Q: What does DFT (PBEsol) give for SnSb (space group Pmna) (-1% biaxial strain in the (001) plane)?
A: The longest Sn–X distance (X = first-shell neighbor) is 3.168 Å and the out-of-plane strain ε⊥ for the (001) orientation is 1.186 %.

Q: What does r2SCAN meta-GGA give for La2FeCoSi2 (space group P-4m2) (-1% biaxial strain in the (100) plane)?
A: The density of electronic states g(E) within roughly 0.2 eV on either side of the Fermi level is 0.488 states/eV per atom.

Q: What does GLLB-SC give for Zn3SSe2 (space group Cmc21, orthorhombic) (-4.5% biaxial (100) strain at constant perpendicular cell length)?
A: The electron band mass is 0.16 m_0.

Task: estimate the DFT (PBEsol) result for the copper bismuth oxide CuBiO2 (space group P4mm, tetragonal) (pressurized to 4 GPa).
Answer: a 3.993 Å, unit-cell edge length c 3.321 Å, volumetric mass density 9.551 g/cc, mean nearest-neighbour distance 2.094 Å, d_min(O–first shell) 2.021 Å and longest O–X distance (X = first-shell neighbor) 2.021 Å

Q: What does optB88-vdW give for an ultrathin sheet of hafnium titanium sulfide HfTiS4 (at the lattice parameters of HfTiSe4)?
A: The ionization potential (IP) is 6.7 eV.

Q: What does DFT (PBEsol) give for GeSc2SeTe3 (space group Imm2, orthorhombic) (-1.6% axial strain in the [010] direction)?
A: The atomic volume is 26 Å^3/atom.

Q: What does DFT (PBEsol) give for nickel monosilicide (NiSi) (space group Pmmn, orthorhombic) (-4.5% [001] uniaxial strain, lateral dimensions fixed)?
A: The density of electronic states g(E) within roughly 0.2 eV on either side of the Fermi level is 0.254 states/eV per atom, the mean Fermi velocity ⟨vF⟩ is 6.024 10⁵ m/s, the energy relative to the unstrained structure is 37.18 meV per atom and the uniaxial stress (tension positive) is -25.27 GPa.

Q: What does DFT (PBE) give for Pb2GaVO6 (space group P4/mmm)?
A: The atomic volume is 12 Å^3/atom.

Q: What does DFT (PBEsol) give for Pd2InSn (space group P4/mmm)?
A: The atomic volume is 18 Å^3/atom.

As measured, unstrained WS2 (P63/mmc) has a band gap of 1.32 eV (indirect, bulk).
Q: What does HSE06@PBE give for tungsten(IV) sulfide (WS2) (space group P63/mmc, hexagonal) (shear strain of +4.5% between the [11-20] and [0001] directions)?
A: The calculated E_gap is 1.3 eV.

Task: estimate the DFT (PBE) result for Cs2NaCoF6 (space group Fm-3m) (-1% uniaxial strain along [111]).
Answer: magnetic moment per atom 0.4 μB per atom

Q: What does HSEsol give for Ga2AlB3N6 (space group P-6)?
A: The calculated E_gap is 3.8 eV.

Task: estimate the DFT (PBEsol) result for monoclinic GaAlO3 (shear strain of +3.6% between the [010] and [001] directions).
Answer: mean nearest-neighbour distance 1.805 Å, d_min(Ga–first shell) 1.923 Å and longest Ga–X distance (X = first-shell neighbor) 2.121 Å

Q: What does DFT (PBEsol) give for Ba2SbTaO6 (space group R-3)?
A: The atomic volume is 15 Å^3/atom.

Task: estimate the PET-OMat-S (machine-learned potential) result for CuCo5Te8 (space group F-43m).
Answer: lowest zone-centre optic mode frequency (negative when imaginary) 83.08 1/cm

Q: What does DFT (PBEsol) give for Ru2Ni intermetallic (space group P63/mmc, hexagonal)?
A: The a is 2.655 Å, the unit-cell edge length c is 12.30 Å, the volumetric mass density is 11.54 g/cc and the mean nearest-neighbour distance is 2.551 Å.

Task: estimate the r2SCAN meta-GGA result for WSTe (space group P-6m2, hexagonal) (remark: doubtful: it includes the strain energy of another functional's geometry).
Answer: formation energy per atom -0.4 eV/atom

In the lab, KNbO3 (P4mm) shows a volume of 12.98 Å³/atom (diffraction).
Q: What does MS2 give for rhombohedral potassium metaniobate?
A: The atomic volume is 13 Å^3/atom.

When BiSBr (Pnma) is measured, the smallest direct gap is 2.03 eV (film, photothermal deflection spectroscopy).
Task: estimate the r2SCAN+rVV10 result for demicheleite-(Br) (bismuth thiobromide) (space group Pnma, orthorhombic) (+2.4% axial strain in the [010] direction).
Answer: calculated Eg^dir 2.258 eV

Experiment gives Mo3InTe3 (P63/m) a = 9.326, c = 4.59 Å (Tl2Mo6Se6 type, powder, X-ray diffraction).
Task: estimate the DFT (PBEsol) result for the molybdenum indium telluride Mo3InTe3 (space group P63/m, hexagonal).
Answer: a 9.320 Å, unit-cell edge length c 4.563 Å, volumetric mass density 7.600 g/cc, mean nearest-neighbour distance 2.826 Å, d_min(Te–first shell) 2.800 Å and longest Te–X distance (X = first-shell neighbor) 2.855 Å

Q: What does r2SCAN meta-GGA give for the barium tin sulfide BaSnS2 (space group P21/c, monoclinic) (+2% [010] uniaxial strain, lateral dimensions fixed)?
A: The mean nearest-neighbour distance is 2.716 Å, the d_min(Ba–first shell) is 3.174 Å and the longest Ba–X distance (X = first-shell neighbor) is 3.247 Å.

Q: What does PBE+D3(BJ) give for the indium gallium selenide InGaSe2 (space group P-3m1, trigonal) (remark: without LO-TO splitting)?
A: The ω_max(Γ) is 264 1/cm.

When unstrained Ti3AlC2 (P63/mmc) is measured, a = 3.08, c = 18.58 Å. When unstrained Ti3AlC2 (hexagonal, P63/mmc) is measured, the density is 4.25 g/cm³.
Task: estimate the DFT (PBEsol) result for alpha-titanium aluminium carbide 312 ((0001) plane strained biaxially by -1.5%).
Answer: a 3.005 Å, unit-cell edge length c 18.64 Å, volumetric mass density 4.432 g/cc, mean nearest-neighbour distance 2.203 Å, d_min(C–first shell) 2.046 Å and longest C–X distance (X = first-shell neighbor) 2.160 Å

Q: What does r2SCAN meta-GGA give for TiHfCN (space group Pm, monoclinic)?
A: The a is 6.310 Å, the lattice parameter b is 4.419 Å, the unit-cell edge length c is 7.042 Å, the volumetric mass density is 9.523 g/cc, the mean nearest-neighbour distance is 2.185 Å and the lattice parameter β (conventional cell) is 116.3 deg.

Q: What does r2SCAN+D4+SOC give for the silver thorium copper sulfide AgThCuS3 (space group Cmcm, orthorhombic) (at the lattice parameters of KThCuS3) (remark: doubtful)?
A: The hole conductivity effective mass (directional harmonic mean) is 1.038 m_0.

Task: estimate the DFT (PBE) result for an ultrathin sheet of ReSSe (at the lattice parameters of WSSe) (remark: doubtful).
Answer: work function 4.0 eV

Q: What does PBE+U give for CdCo2Al2O7 (space group C2/c)?
A: The a is 13.13 Å, the lattice parameter b is 9.253 Å, the unit-cell edge length c is 5.417 Å and the lattice parameter β (conventional cell) is 107.9 deg.

Q: What does DFT (PBE) give for SnGeO4 (space group Cmmm, orthorhombic) (-3% axial strain in the [001] direction)?
A: The lowest zone-centre optic mode frequency (negative when imaginary) is 41.94 1/cm.

Q: What does DFT (PBEsol) give for the lead titanium tin oxide PbTi2SnO6 (space group P4/mmm, tetragonal) (remark: doubtful)?
A: The electron band mass is 0.65 m_0.

Q: What does RPBE give for Ni2PtPd intermetallic (space group Pmmm, orthorhombic)?
A: The density of electronic states g(E) within roughly 0.2 eV on either side of the Fermi level is 1.456 states/eV per atom, the mean Fermi velocity ⟨vF⟩ is 2.605 10⁵ m/s, the spin polarisation of the electronic states near the Fermi level is -64.20 % and the largest local magnetic moment (spin contribution) is 0.790 μB.

Q: What does DFT (PBE) give for an ultrathin sheet of tungsten tantalum telluride WTaTe4?
A: The formation energy per atom is -0.2 eV/atom.

Q: What does PET-MAD-S 1.6 (machine-learned potential) give for Al5P2As2Sb (space group Imm2, orthorhombic)?
A: The formation energy per atom is -0.6 eV/atom.